First-principles data

* (001) NbPd₈Ti₂ surface (space group C2/m), 18.0 Å film: HSE06 D(E) averaged from about 0.2 eV below to about 0.2 eV above E_F 0.426 states/eV per atom
* CuInAl4O8 (space group F-43m), neutral Cu-on-In antisite, 56-atom cell, from the pure elements: SCAN+rVV10 (remark: doubtful: it includes the strain energy of another functional's geometry) formation enthalpy 1.09 eV
* PtNiPb2O6 (space group R3), neutral Pb vacancy (site 1 of 2), 40-atom cell, from the pure elements: LDA (remark: not the ground state; doubtful: it includes the strain energy of another functional's geometry) formation enthalpy 3.44 eV
* (101) PdRuTi₄ surface (space group P4/mmm), 8.7 Å film: PBEsol workfunction 3.43 eV
* Al₅Co₂Cu₅ (space group P3m1), platinum-for-cobalt substitution (PtCo) (next to 6 Al and 6 Co), 25% Pt: PBEsol D(E) averaged from about 0.4 eV below to about 0.4 eV above E_F 0.524 states/eV per atom, spin polarisation in the vicinity of the Fermi level -17.93 %
* LaYBiTe (space group R3m), P substituting for Te, 1 in 7: HSE06 energy of substitution -0.26 eV
* GeSi8C (space group Cm): HISS+SOC computed max. energy gap near E_F 0.679 eV, computed gap between the highest occupied and lowest unoccupied levels 0.679 eV
* Au2CuAgGe8P8 (space group P2): PET-OMAD-S (machine-learned potential) formation enthalpy 0.11 eV per atom
* CuIn₄Pd₅ (space group P4/mmm): SOGGA (remark: doubtful: it includes the strain energy of another functional's geometry) formation enthalpy -0.47 eV per atom
* HgSe₂Te₂Zn₃ (space group P3m1), phosphorus-for-selenium substitution (PSe) (next to 4 Zn), 1 in 8: LDA (remark: doubtful: it includes the strain energy of another functional's geometry) energy of substitution 1.15 eV
* (001) AsCoTe surface (space group P2₁3), 14.8 Å film: SCAN+rVV10 computed band-gap energy 0.40 eV
* Pd4Sn (space group Fdd2), (100) surface, 9.6 Å film: PBEsol (remark: doubtful: the cells may differ in a second way, such as a distortion that only some of them made, so their differences needn't come from the stated change) workfunction 5.04 eV
* PbO2 (space group Pnma), (100) surface, 16.3 Å film: PBEsol D(E) averaged from about 0.2 eV below to about 0.2 eV above E_F 0.169 states/eV per atom
* ordered Si₂.₅Sn₁.₅C (space group Cm): PBEsol D(E) averaged from about 0.4 eV below to about 0.4 eV above E_F 0.233 states/eV per atom
* Ca2Pt3Sn (space group R-3m), Pd substituting for Pt, 1 in 12: PBEsol+DMFT largest long-lived d-shell local moment in the paramagnetic state 0.012 μB, maximum instantaneous local moment of a d shell 0.611 μB
* AlAsO₄ (space group Cmmm): r²SCAN+rVV10 atomic volume 8.9 Å^3/atom; vs experiment: AlAsO4 (P3121): volume 13.61 Å³/atom (173 K, diffraction)
* Ti4Co7Ge6 (space group Im-3m), Ga substituting for Ge, 1 in 12: HISS D(E) averaged from about 0.4 eV below to about 0.4 eV above E_F 0.550 states/eV per atom
* S₄ScTa (space group P2/m), nanosheet, 2 layers: rev-vdW-DF2 cleaving energy 0.37 J/m2
* Co₃Ni₄Pd (space group R3m): EAM (force field) C44 57.70 GPa, Poisson's ratio (Hill) 0.331
* BaO, thin film exposing the (101̄0) face, about 8 Å thick, with Ca for the outermost Ba: PBEsol average distance from each atom to its closest neighbor 2.382 angstrom, vertical distance between the top and bottom atoms 4.382 angstrom, first-neighbor distance from a substitutional site to the film's host atoms 2.333 angstrom
* MgPb₂S₃ (space group P3̄m1), selenium-for-sulfur substitution (SeS) (next to 3 Mg and 3 Pb), 1 in 12: HSE06 computed max. energy gap near E_F 0.951 eV, computed gap between the highest occupied and lowest unoccupied levels 0.951 eV
* (110) Ga₂Pd₂PtRh surface (space group Pmc2₁), 7.2 Å film: r²SCAN+SOC workfunction 4.73 eV
* Ca3RhCu (space group Pmmn): GAM (remark: doubtful: it relaxed to a cell whose proportions differ from the given one's by over 8%) D(E) averaged from about 0.2 eV below to about 0.2 eV above E_F 0.608 states/eV per atom
* Sc5Co2As (space group Fmmm), neutral Sc vacancy (9-fold site), 32-atom cell: r²SCAN+rVV10 D(E) averaged from about 0.4 eV below to about 0.4 eV above E_F 0.853 states/eV per atom
* TaNi3 (space group R-3m), (0001) surface, 6.4 Å film: HSE06 computed band-gap energy 0.00 eV
* LuScB2O6 (space group R-3), neutral Sc vacancy, 40-atom cell: r²SCAN+D3(BJ) M_tot per cell 3 μB, maximum atom-resolved spin moment 0.230 μB
* Ca₂Pd₃ (space group Cmce): PET-OMat-S (machine-learned potential) atomic volume 21.7 Å^3/atom
* Hf6HgPb2 (space group P-62m): HSE06 formation enthalpy -0.10 eV per atom
* CoNiAuCuN (space group Pmmm): HSE06 maximum atom-resolved spin moment 2.058 μB
* (100) MoRhZr₆ surface (space group I4/mmm), 11.6 Å film: BEEF-vdW workfunction 4.10 eV
* Ag₄Cu₃ (space group C2/m): r²SCAN+D4 D(E) averaged from about 0.2 eV below to about 0.2 eV above E_F 0.267 states/eV per atom
* ordered AlP₀.₄As₀.₆ (space group C2): PET-MAD-S 1.6 (machine-learned potential) isotropic shear modulus μ (Hill approximation) 43.07 GPa, modulus of elasticity (Hill average) 107.7 GPa, Poisson's ratio (Hill) 0.250, Vickers hardness H_V from an empirical formula 6.504 GPa, longitudinal wave speed c_L in a polycrystal 6.362 km s⁻¹, polycrystalline shear wave velocity 3.674 km s⁻¹